{"compound": "Mg2PdBi", "space_group": "P4/mmm, No. 123", "system": "Li-for-Mg substitution (Li_Mg), substituted fraction x = 1/16", "method": "DFT (r2SCAN)", "lattice parameter a [Å]": 3.304, "unit-cell parameter c [Å]": 7.647, "average distance from the impurity site to the 5 nearest atoms [Å]": 2.854, "change in average atomic volume [%]": -0.946}
{"compound": "SnGa4O7", "space_group": "Pmn21, No. 31", "system": "Ge-for-Sn substitution (Ge_Sn), substituted fraction x = 1/4", "method": "DFT (r2SCAN)", "lattice parameter a [Å]": 12.90, "unit-cell parameter b [Å]": 5.326, "unit-cell parameter c [Å]": 5.070, "average distance from the impurity site to the 3 nearest atoms [Å]": 1.982, "change in average atomic volume [%]": -0.303}
{"compound": "Rb3K3Pd3SiC5", "space_group": "P31m, No. 157", "system": "short dopant–dopant distance", "method": "hybrid DFT (HSE06)", "lattice parameter a [Å]": 9.307, "unit-cell parameter c [Å]": 11.22, "closest separation of the Si atom pair [Å]": 1.997}
{"compound": "BiAt", "space_group": "C2/m, No. 12", "method": "r2SCAN+D3(BJ)", "lattice parameter a [Å]": 15.07, "unit-cell parameter b [Å]": 4.428, "unit-cell parameter c [Å]": 10.75}
{"compound": "Ca4Au3Sb", "space_group": "I4/mmm, No. 139", "system": "Ag-for-Au substitution (Ag_Au) (14-fold site), substituted fraction x = 1/12", "method": "DFT (r2SCAN)", "lattice parameter a [Å]": 5.239, "unit-cell parameter c [Å]": 14.50, "average distance from the impurity site to the 14 nearest atoms [Å]": 3.410, "change in average atomic volume [%]": 0.235}
{"compound": "Pb4Sn2STe5", "space_group": "P3m1, No. 156", "system": "Bi-for-Te substitution (Bi_Te) (site 3 of 5), substituted fraction x = 1/20", "method": "DFT (r2SCAN)", "lattice parameter a [Å]": 4.509, "unit-cell parameter c [Å]": 22.17, "average distance from the impurity site to the 6 nearest atoms [Å]": 3.191, "change in average atomic volume [%]": -1.193}
{"compound": "Ba2Mg3Zn", "space_group": "R-3m, No. 166", "system": "Cu-for-Mg substitution (Cu_Mg), substituted fraction x = 1/12", "method": "DFT (r2SCAN)", "lattice parameter a [Å]": 6.368, "unit-cell parameter c [Å]": 15.85, "average distance from the impurity site to the 6 nearest atoms [Å]": 3.059, "change in average atomic volume [%]": -1.410}
{"compound": "Sc4Pd2CuGa", "space_group": "R-3m, No. 166", "method": "DFT (r2SCAN)", "lattice parameter a [Å]": 4.660, "unit-cell parameter c [Å]": 22.87}
{"compound": "Y2SSe2", "space_group": "Cmcm, No. 63", "method": "DFT (r2SCAN)", "lattice parameter a [Å]": 3.970, "unit-cell parameter b [Å]": 13.07, "unit-cell parameter c [Å]": 9.533}
{"compound": "triclinic CaGe2O5", "system": "C-for-O substitution (C_O) (site 1 of 5), substituted fraction x = 1/20", "method": "hybrid DFT (HSE06)", "lattice parameter a [Å]": 5.493, "unit-cell parameter b [Å]": 5.543, "unit-cell parameter c [Å]": 7.003, "average distance from the impurity site to the 2 nearest atoms [Å]": 1.918, "change in average atomic volume [%]": 2.235}
{"compound": "ZnFePO5", "space_group": "P-1, No. 2", "method": "DFT (r2SCAN)", "lattice parameter a [Å]": 5.448, "unit-cell parameter b [Å]": 5.450, "unit-cell parameter c [Å]": 7.002}
{"compound": "SrBiAsO5", "space_group": "P-1", "system": "S substituting for O (site 5 of 5), 1 in 30", "method": "DFT (r2SCAN)", "lattice parameter a [Å]": 5.953, "unit-cell parameter b [Å]": 7.085, "unit-cell parameter c [Å]": 7.297, "mean shortest interatomic distance from the doping site [Å]": 2.136, "change in average atomic volume [%]": 4.747}
{"compound": "CaLaPt4In2", "space_group": "P-6m2, No. 187", "system": "Fe-for-Pt substitution (Fe_Pt) (next to 3 Ca, 3 In, 1 La and 4 Pt), substituted fraction x = 1/16", "method": "DFT (r2SCAN)", "lattice parameter a [Å]": 4.611, "unit-cell parameter c [Å]": 9.214, "average distance from the impurity site to the 11 nearest atoms [Å]": 2.949, "change in average atomic volume [%]": 0.222}
{"compound": "thortveitite-type scandium pyrosilicate", "system": "Mn-for-Si substitution (Mn_Si), substituted fraction x = 1/6", "method": "DFT (r2SCAN)", "lattice parameter a [Å]": 6.446, "unit-cell parameter b [Å]": 8.556, "unit-cell parameter c [Å]": 4.790, "average distance from the impurity site to the 4 nearest atoms [Å]": 1.777, "change in average atomic volume [%]": 1.501}
{"compound": "wurtzite InAs", "space_group": "P63mc", "system": "Hg substituting for In, 1 in 18", "method": "DFT (r2SCAN)", "lattice parameter a [Å]": 4.306, "unit-cell parameter c [Å]": 7.082, "average distance from the impurity site to the 4 nearest atoms [Å]": 2.639, "change in average atomic volume [%]": -0.146}
{"compound": "Sr3SbBr3", "space_group": "Pm-3m, No. 221", "method": "DFT (r2SCAN)", "lattice parameter a [Å]": 6.435}
{"compound": "skutterudite iridium triarsenide", "system": "Sb-for-As substitution (Sb_As), substituted fraction x = 1/24", "method": "DFT (r2SCAN)", "lattice parameter a [Å]": 8.551, "average distance from the impurity site to the 4 nearest atoms [Å]": 2.591, "change in average atomic volume [%]": 1.306}
{"compound": "Cd2Zn2SSe3", "space_group": "R3m, No. 160", "system": "As-for-Se substitution (As_Se) (next to 4 Zn), substituted fraction x = 1/12", "method": "DFT (r2SCAN)", "lattice parameter a [Å]": 4.087, "unit-cell parameter c [Å]": 41.14, "average distance from the impurity site to the 4 nearest atoms [Å]": 2.421, "change in average atomic volume [%]": -0.184}
{"compound": "Sc4SbTe3", "space_group": "Cmmm", "system": "Sn substituting for Sb, 1 in 4", "method": "DFT (r2SCAN)", "lattice parameter a [Å]": 8.353, "unit-cell parameter b [Å]": 11.79, "unit-cell parameter c [Å]": 4.158, "average distance from the impurity site to the 6 nearest atoms [Å]": 2.861, "change in average atomic volume [%]": 0.095}
{"compound": "TaIrNiZn", "space_group": "I-4m2, No. 119", "method": "DFT (r2SCAN)", "lattice parameter a [Å]": 3.902, "unit-cell parameter c [Å]": 7.285, "calculated density [g/cm3]": 14.89, "mean nearest-neighbour (NN) spacing [Å]": 2.669, "minimum atomic pair distance r_min [Å]": 2.669}
{"compound": "ferroelectric orthorhombic zirconium(IV) oxide", "method": "hybrid DFT (HSE06)", "lattice parameter a [Å]": 5.268, "unit-cell parameter b [Å]": 5.058, "unit-cell parameter c [Å]": 5.083, "calculated density [g/cm3]": 6.043, "mean nearest-neighbour (NN) spacing [Å]": 2.063, "minimum atomic pair distance r_min [Å]": 2.034, "experiment": "a = 5.26, b = 5.068, c = 5.077 Å (diffraction, on the paper's own axes); ZrO2 (phase not stated): density 6.1 g/cm³ (structural zirconia ceramic)"}
{"compound": "stannite-type AZTS", "system": "Ru-for-Ag substitution (Ru_Ag), substituted fraction x = 1/10", "method": "DFT (r2SCAN)", "lattice parameter a [Å]": 5.490, "unit-cell parameter c [Å]": 12.09, "average distance from the impurity site to the 4 nearest atoms [Å]": 2.393, "change in average atomic volume [%]": -0.615}
{"compound": "GeSi7", "space_group": "Pmma", "system": "Al substituting for Si (site 4 of 5), 1 in 28", "method": "DFT (r2SCAN)", "lattice parameter a [Å]": 3.878, "unit-cell parameter b [Å]": 7.703, "unit-cell parameter c [Å]": 11.03, "average distance from the impurity site to the 4 nearest atoms [Å]": 2.440, "change in average atomic volume [%]": 0.852}
{"compound": "KAuHgS2", "space_group": "P-1, No. 2", "system": "Cd-for-Au substitution (Cd_Au), substituted fraction x = 1/6", "method": "DFT (PBEsol)", "lattice parameter a [Å]": 5.194, "unit-cell parameter b [Å]": 7.121, "unit-cell parameter c [Å]": 7.496, "average distance from the impurity site to the 2 nearest atoms [Å]": 2.449, "change in average atomic volume [%]": 1.177}
{"compound": "Ba2AuSe", "space_group": "Pmmn, No. 59", "method": "DFT (PBEsol)", "lattice parameter a [Å]": 4.551, "unit-cell parameter b [Å]": 6.556, "unit-cell parameter c [Å]": 9.418, "calculated density [g/cm3]": 6.507, "mean nearest-neighbour (NN) spacing [Å]": 3.251, "minimum atomic pair distance r_min [Å]": 3.224}
{"compound": "MoP2", "space_group": "Cmc21", "system": "Sb substituting for P (4-fold site), 1 in 24", "method": "DFT (r2SCAN)", "lattice parameter a [Å]": 3.170, "unit-cell parameter b [Å]": 11.28, "unit-cell parameter c [Å]": 5.044, "mean shortest interatomic distance from the doping site [Å]": 2.400, "change in average atomic volume [%]": 1.849}
{"compound": "Ti4InN", "space_group": "P21/m", "system": "Pb substituting for In, 1 in 4", "method": "DFT (r2SCAN)", "lattice parameter a [Å]": 4.434, "unit-cell parameter b [Å]": 5.841, "unit-cell parameter c [Å]": 7.410, "average distance from the impurity site to the 13 nearest atoms [Å]": 3.025, "change in average atomic volume [%]": 0.577}
{"compound": "NaTi5Se8", "space_group": "C2/m, No. 12", "method": "DFT (r2SCAN)", "lattice parameter a [Å]": 18.98, "unit-cell parameter b [Å]": 3.597, "unit-cell parameter c [Å]": 9.027}
{"compound": "HfTaSe2Te2", "space_group": "Cm, No. 8", "method": "r2SCAN+D3(BJ)", "lattice parameter a [Å]": 14.56, "unit-cell parameter b [Å]": 3.704, "unit-cell parameter c [Å]": 6.437, "calculated density [g/cm3]": 8.230, "mean nearest-neighbour (NN) spacing [Å]": 2.681, "β (conventional cell) [deg]": 116.1}
{"compound": "Sc5IrPt4", "space_group": "P4/mmm, No. 123", "method": "DFT (r2SCAN)", "lattice parameter a [Å]": 3.294, "unit-cell parameter c [Å]": 16.11, "calculated density [g/cm3]": 11.38, "mean nearest-neighbour (NN) spacing [Å]": 2.829, "minimum atomic pair distance r_min [Å]": 2.820}
{"compound": "Cs2RbAsF6", "space_group": "Fm-3m, No. 225", "system": "Si-for-As substitution (Si_As), substituted fraction x = 1/4", "method": "DFT (r2SCAN)", "lattice parameter a [Å]": 9.430, "average distance from the impurity site to the 6 nearest atoms [Å]": 1.710, "change in average atomic volume [%]": -0.051}
{"compound": "Sr2Bi2O2S3", "space_group": "C2/m, No. 12", "system": "P-for-S substitution (P_S) (10-fold site), substituted fraction x = 1/9", "method": "DFT (r2SCAN)", "lattice parameter a [Å]": 13.14, "unit-cell parameter b [Å]": 3.972, "unit-cell parameter c [Å]": 9.533, "average distance from the impurity site to the 10 nearest atoms [Å]": 3.144, "change in average atomic volume [%]": -0.197}